DFT results

Calculations on anti-Ruddlesden–Popper Bi₂Ca₄O with r²SCAN yield a formation energy per atom of -1.73 eV/atom.
With SevenNet-0 (machine-learned potential), we obtain for BaIn₃Mg (I4̄m2, no. 119) (under biaxial strain of +0.5% in the (001) plane) an energy relative to the unstrained structure of 0.175 meV per atom and an avg. in-plane stress (+ = tension) of 0.182 GPa.
Calculations on BaPtSi₂Sn (I4mm, no. 107) with HSE12s yield a K0 of 88 GPa.
With PBEsol, we obtain for CaSe₄Sr₃ (Cmmm, no. 65) a highest Gamma-point phonon wavenumber of the calculated cell of 200.0 cm^-1, a hole effective mass (harmonic mean over directions) of 0.393 m_e, a G_Hill of 30.27 GPa, a modulus of elasticity (Hill average) of 74.74 GPa, a Poisson's ratio from the Hill-averaged bulk and shear moduli of 0.234 and a speed of sound (longitudinal, polycrystalline) of 4.410 km s⁻¹.
With Stillinger-Weber (force field), we obtain for Hg₂Se₂TeZn (I4̄m2, no. 119) (remark: without LO-TO splitting) a highest Γ-point phonon frequency of 301 cm^-1.
With LDA, we obtain for Cl₃InK (R3, no. 146) (under biaxial strain of +1% in the (0001) plane) a theoretical direct gap Eg,dir of 2.403 eV.
Calculations on CdCo₂Sc (C2/m, no. 12) with PET-OMat-S (machine-learned potential) yield a highest Gamma-point phonon wavenumber of the calculated cell of 245.2 cm^-1.
In experiments on CrNiP (Pnma), the net moment is 0.272 μB/atom (with 9.7% by weight of a second CrNiP phase, at 4.2 K, from an Arrott plot of magnetisation, on a polycrystal). Calculations on CrNiP (P-62m) with LDA+SOC yield a net magnetic moment μ of 0.45 μ_B/atom.
Calculations on CaLu₃ (P6̄m2, no. 187) with PBEsol (remark: doubtful) yield a room-temperature resistivity of 155.4 μΩ-cm.
With SG4, we obtain for SrSiO3 (Pm-3m) (at 10 GPa) (remark: without LO-TO splitting) a highest Γ-point phonon frequency of 683 cm^-1.
With r2SCAN+D3(BJ), we obtain for Sr2MgAlIn2 (Cm) a DOS within ~0.2 eV of EF of 0.377 states/eV per atom.
Calculations on C₂GaNb₃ (P6₃/mmc, no. 194) with PBEsol yield a room-temperature resistivity of 49.3 μΩ-cm.